First-principles data

## tetragonal Na$_2$O (space group P4$_2$/mnm)
optB88-vdW results
V/N: 17 Å3/atom
experimental value: Na2O (Fm-3m): volume 14.25 Å³/atom (diffraction)

## tetragonal HfRuPdGa (space group I-4m2)
r2SCAN results
a: 4.227 Å
c-axis lattice parameter: 6.978 Å

## hexagonal SnAt$_2$ (space group P6$_3$mc), two-dimensional crystal, 1 layer thick
r2SCAN+rVV10 results
theoretical E$_g$: 1.8 eV

## Ca2NF (space group Fd-3m)
PET-MAD-S 1.6 (machine-learned potential) results
longitudinal sound speed in the polycrystalline material: 6.830 km/s
transverse wave speed c$_T$ in a polycrystalline solid: 4.122 km/s
Debye temperature derived from elastic moduli: 545.4 K